Computed values

formula	symmetry	system	functional	remark	result	lab value
Co2Pt2PdNi	C2/m	-0.5% biaxial strain in the (001) plane	BLYP	-	average DOS within approximately ±0.2 eV of the Fermi level 1.093 states/eV per atom; spin polarization near the Fermi level -62.37 %; highest spin magnetic moment among all atomic sites 1.897 μ_B	-
Pb3C2Ge	P3m1, no. 156	+4.5% strain along [0001], no Poisson relaxation	PBE	-	average DOS within approximately ±0.2 eV of the Fermi level 0.295 states/eV per atom; strain energy per atom 13.18 meV/atom; uniaxial stress (+ tensile, − compressive) 3.446 GPa	-
chalcopyrite AgGaSe2	-	(001) plane strained biaxially by -3.6%, remaining dimensions unchanged	HSE06@PBE	-	computed Eg 1.53 eV	unstrained AgGaSe2 (I-42d): band gap = 1.83 eV
Re2AlB2	Cmmm, no. 65	-	SevenNet-l3i5 (machine-learned potential)	-	Voigt–Reuss–Hill shear modulus 73.47 GPa; Hill-averaged Young's modulus 193.8 GPa; polycrystalline Poisson's ratio ν (Hill average) 0.319; aggregate compressional wave velocity VP 4.693 km s⁻¹; polycrystalline shear wave velocity 2.418 km s⁻¹; Debye temperature (elastic) 361.1 K	-
HfPtS2Se2	Pm, no. 6	+6.75% [010]/[100] shear strain	GW (G₀W₀@PBE)	-	computed Eg 1.01 eV	-
cubic BaTiO3	-	+5.4% [110]/[001] shear strain	PBE	-	computed Eg 1.57 eV	unstrained BaTiO3 (Pm-3m): band gap = 3.41 eV (thermal gap from high-temperature equilibrium conductivity (above 600 C), conductivity minimum vs PO2)
rock-salt CsCl	Fm-3m, no. 225	under uniaxial strain of -1% in the [110] direction	HSE06	-	computed Eg 6.27 eV	unstrained CsCl (Pm-3m): band gap = 8.3 eV
TiSi4C5	R3m, no. 160	biaxial ε∥ = -1%, (0001) plane	PBE	-	directionally averaged hole effective mass (harmonic mean) 0.818 m_e	-
CsCl-type RuSi	Pm-3m, no. 221	under uniaxial strain of -3% in the [001] direction	PBEsol	-	strain energy per atom 17.52 meV/atom; uniaxial stress (+ tensile, − compressive) -15.11 GPa	-
WMoS2Se2	P-6m2, no. 187	-	GFN1-xTB (tight binding)	doubtful: it relaxed to a cell whose proportions differ from the given one's by over 8%	volume 18.2 Å³/atom	-
SiO2	P6_322, no. 182	-	Tersoff (force field)	-	volume 16.5 Å³/atom	SiO2 (P3221): volume = 12.56 Å³/atom (diffraction)
orthorhombic Ca2Si	-	under uniaxial strain of -1% in the [010] direction	PBEsol	-	volume 26.6 Å³/atom	-
TaNb4N5	P-6m2, no. 187	under uniaxial strain of +1% in the [11-20] direction	r2SCAN	-	lattice parameter a 2.950 Å; unit cell dimension c 14.38 Å; crystallographic density Dx 9.475 g/cc; mean nearest-neighbour (NN) spacing 2.224 Å; minimum first-shell coordination distance d_min of Ta 2.220 Å; longest Ta bond length in the first coordination shell 2.232 Å	-
SnGe2Se2Te	P3m1, no. 156	under uniaxial strain of -0.75% in the [11-20] direction	PBE	-	average Poisson strain 0.263 %	-
LuYAl2O6	I-42m, no. 121	-	PBE0	-	computed lowest direct bandgap 6.218 eV	-
AlGaO3	R3c	+1% biaxial strain in the (11-20) plane	HSE06@PBE	-	computed lowest direct bandgap 5.585 eV	AlGaO3 (alloy, R-3c): band gap = 6.45 eV (film, XPS energy-loss onset)
Ta3NbC4	Pmmm, no. 47	-	PBEsol	-	volume 10.9 Å³/atom	-
NbAs2	I4/mmm	-	PBE	-	average DOS within approximately ±0.2 eV of the Fermi level 0.465 states/eV per atom; mean Fermi velocity ⟨vF⟩ 8.107 10⁵ m/s	-
demicheleite-(Br) (BiSBr)	-	biaxial ε∥ = -2%, (010) plane	PET-MAD-S 1.6+D3(BJ) (machine-learned potential)	-	volume 26.7 Å³/atom	unstrained BiSBr (Pnma): volume = 26.00 Å³/atom (diffraction)
NaCl-type HgTe	-	-	MS2	-	computed Eg 0.00 eV	HgTe (F-43m): band gap = 0.0 eV (300 K)
WZrO4	P4/mmm, no. 123	-	PBEsol	-	volume 10.3 Å³/atom	-
SnGeTi2O8	Pmmm, no. 47	-	PBEsol	-	me* 0.52 m_e	-
CuZn5O6	Cm, no. 8	-	MACE-MPA-0 (machine-learned potential)	-	lowest optical phonon frequency at Γ (imaginary shown as negative) 73.71 1/cm	-
YPb3	Pm-3m, no. 221	-	LDA	without LO-TO splitting	highest optical phonon frequency at Γ 128 1/cm	-
Ru	-	-	PBE	-	volume 13.7 Å³/atom	volume = 13.55 Å³/atom (diffraction)
CuInSe2	P3m1, no. 156	-	PBE	doubtful	elastic constant C44 13.14 GPa; polycrystalline Poisson's ratio ν (Hill average) 0.340; aggregate compressional wave velocity VP 3.636 km s⁻¹; polycrystalline shear wave velocity 1.792 km s⁻¹; Debye temperature (elastic) 203.6 K	CuInSe2 (I-42d): Poisson's ratio = 0.35 (polycrystal, 295 K, from pulse-echo speeds of sound), Debye temperature = 243.7 K (polycrystal, from elastic constants, pulse-echo overlap sound velocities); CuInSe2 (diamond-like, I-42d): longitudinal speed of sound = 3.77 km/s (literature experiment), transverse speed of sound = 2.1 km/s (literature experiment)
Mo3Fe2B	P4132	-	PBE	-	lattice parameter a 6.790 Å	-
TaNb3C2N2	I4/mmm, no. 139	biaxial ε∥ = -0.5%, (001) plane	r2SCAN	-	lattice parameter a 4.417 Å; unit cell dimension c 8.913 Å; crystallographic density Dx 9.774 g/cc; mean nearest-neighbour (NN) spacing 2.206 Å; minimum first-shell coordination distance d_min of Nb 2.208 Å; longest Nb bond length in the first coordination shell 2.254 Å	-
TaNbO5	P2/m, no. 10	-	MS2	-	heat of formation -2.75 eV/atom	-
Hf3SnO8	Immm, no. 71	-	r2SCAN	-	lowest optical phonon frequency at Γ (imaginary shown as negative) 64.99 1/cm; average high-frequency dielectric constant 4.278; static refractive index n(0) averaged over directions 2.068	-
YInN2	P4/mmm, no. 123	fixed YScN2 cell	PBEsol	-	B0 211 GPa	-
CoNiAl2	P4/mmm, no. 123	at p = 4 GPa	LDA	-	computed Eg 0.00 eV	-